DFT results

RbCuF6 (R-3), on the lattice of CsCuF6; B1WC; calculated smallest direct gap: 2.458 eV
monoclinic Cd3 Hg2 Te6 Zn1 (Cm), (001) plane strained biaxially by -3%; DFT (PBEsol) (remark: doubtful: the gap is so narrow that the bands may be crossed or inverted); calculated smallest direct gap: 0.118 eV
n-decane (C10H22), at a pressure of 1.5 GPa; rVV10; calculated smallest direct gap: 6.675 eV
Ba2Pd2TeSeO12 (C2); DFT-LDA; calculated smallest direct gap: 1.597 eV
monoclinic Br1 I2 Nb1 O1 (C2/m), (010) plane strained biaxially by -1%; rev-vdW-DF2; calculated smallest direct gap: 0.753 eV
B-Ta2O5 (C2/c), -2% biaxial strain in the (100) plane; HSE06 hybrid DFT; calculated smallest direct gap: 4.798 eV; energy relative to the unstrained cell: 9.823 meV/atom; mean in-plane stress, positive in tension: -6.360 GPa; vs measured: unstrained Ta2O5 (Amm2): band gap = 4.0 eV (powder, diffuse reflectance)
monoclinic Mo3 S2 Se2 Te2 (Cm), at a pressure of 1.5 GPa; rVV10; calculated smallest direct gap: 0.994 eV
tetragonal ordered MgGe0.5Si0.5N2 (I-4); r2SCAN meta-GGA; calculated smallest direct gap: 4.160 eV
orthorhombic Ba1 Hf2 O6 Pb1 (Pmm2); GW (G₀W₀@PBE); calculated smallest direct gap: 4.623 eV
monoclinic ordered AgAlS1.5Te0.5 (C2), +1.6% [001] uniaxial strain; MS-PBEl; calculated smallest direct gap: 1.975 eV
tetragonal As2 Ge1 Pb1 (I-42d); M06-2X; calculated smallest direct gap: 2.398 eV; median energy of the optical transitions: 4.582 eV
cubic perovskite KTaO3, (110) plane strained biaxially by -0.5%; HSE06 hybrid DFT; calculated smallest direct gap: 4.146 eV; energy relative to the unstrained cell: 0.982 meV/atom; mean in-plane stress, positive in tension: -2.193 GPa; vs measured: unstrained KTaO3 (Pm-3m): smallest direct gap = 4.15 eV (295 K, spectroscopic ellipsometry)
Sr12Si3GeO4 (Pm), -3% uniaxial strain along [001]; CAM-B3LYP; calculated smallest direct gap: 3.038 eV
ZnAs2Te (R3m); PBEsol+D3; calculated smallest direct gap: 0.863 eV
monoclinic ordered Mg2SI1.5Br0.5 (Cm), using the Mg4Se2I3Br cell parameters; GW (G₀W₀@r2SCAN); calculated smallest direct gap: 4.488 eV
orthorhombic Hf1 La1 N1 O2 (Pmma), at a pressure of 5 GPa; HSE06@PBE; calculated smallest direct gap: 2.508 eV; vs measured: Hf1 La1 N1 O2 (Pnma) at ambient pressure: band gap = 3.35 eV